| Crystal | Symmetry | System | measured | Theory | Result |
|---|---|---|---|---|---|
| Li2O | P42/mnm | -3.6% biaxial strain in the (110) plane | unstrained Li2O (Fm-3m): electronic permittivity 2.68 (infrared reflectivity); unstrained Li2O (cubic, Fm-3m): refractive index 1.644 (at 589 nm, 298 K) | r2SCAN | lowest ω_opt(Γ) (< 0 if imaginary) 116.8 cm-1; mean high-frequency relative permittivity 2.813; orientationally averaged refractive index in the long-wavelength limit 1.677 |
| Ir1 Ta2 | I4/mcm | - | - | PBEsol | lowest ω_opt(Γ) (< 0 if imaginary) 91.42 cm-1; phonon-limited in-plane resistivity ρab at 300 K 73.73 μΩ cm; c-axis resistivity due to electron-phonon scattering at 300 K 62.47 μΩ cm; electron-phonon coupling constant λ 0.650; electron MFP at 300 K 2.292 nm |
| SnZnSeTe | Pm | - | - | HSE06 | lowest ω_opt(Γ) (< 0 if imaginary) 40.25 cm-1 |
| Al1 Br6 Cd1 Rb1 | P312 | - | - | PBEsol | lowest ω_opt(Γ) (< 0 if imaginary) 33.47 cm-1; mean high-frequency relative permittivity 3.210; orientationally averaged refractive index in the long-wavelength limit 1.792; refractive index difference ne − no -0.179 |
| MgCd2ZnS4 | R3m | - | - | r2SCAN+D4 | lowest ω_opt(Γ) (< 0 if imaginary) 33.27 cm-1; mean high-frequency relative permittivity 5.015; orientationally averaged refractive index in the long-wavelength limit 2.240 |
| Al2 Si1 Te1 | I-42d | - | - | PBEsol | lowest ω_opt(Γ) (< 0 if imaginary) 69.34 cm-1; Tr(κL)/3 at 300 K 13.36 W/(m K); in-plane (⊥ c) lattice thermal conductivity at 300 K 13.60 W/(m K); phonon thermal conductivity along the c-axis at 300 K 12.88 W/(m K); average lattice thermal conductivity of the isotopically pure crystal at 300 K 13.86 W/(m K) |
| Cd1 Mg2 O4 Zn1 | Cm | under biaxial strain of +1% in the (001) plane | - | PBEsol | lowest ω_opt(Γ) (< 0 if imaginary) 75.05 cm-1; mean high-frequency relative permittivity 4.169; orientationally averaged refractive index in the long-wavelength limit 2.042 |
| Hf2 Mg1 Ti1 | P4/mmm | - | - | HISS+SOC | lowest ω_opt(Γ) (< 0 if imaginary) 83.04 cm-1 |
| SrCdOTe | P63mc | - | - | vdW-DF2 | lowest ω_opt(Γ) (< 0 if imaginary) 35.60 cm-1 |
| Cr1 Ni1 V4 | P4/mmm | - | - | PET-OMat-S (machine-learned potential) | lowest ω_opt(Γ) (< 0 if imaginary) 106.5 cm-1 |
| Cd4 S3 Se2 Sn1 | Imm2 | - | - | PBEsol | lowest ω_opt(Γ) (< 0 if imaginary) 48.16 cm-1 |
| C2 Cu1 Na1 | P4/mmm | -1% axial strain in the [100] direction | - | PBEsol | lowest ω_opt(Γ) (< 0 if imaginary) 93.76 cm-1 |